Calculated properties

tetragonal sodium iridium oxide (Na4IrO5) in No. 79 by DFT (r2SCAN) => bulk modulus 50 GPa
orthorhombic Cs5Cd4As2Te2I3 in No. 47 by hybrid DFT (HSE06) => calculated energy band gap 1.87 eV
rhombohedral ordered Ba2BiIn0.5Ga0.5O6 in No. 148 by DFT (r2SCAN) => E_f -2.15 eV per atom
orthorhombic perovskite gadolinium orthogallate, pH: 7 by a Pourbaix diagram (r²SCAN, with tabulated energies of ions and oxides) => Pourbaix decomposition energy at pH 7 and 1.76 V 0.10 eV per atom, proportion of atoms other than O and H forming aqueous or gaseous species at 1.76 V and pH 7 50 %, volume of oxygen-bearing solid decomposition products relative to the original volume at 1.76 V and pH 7 0.5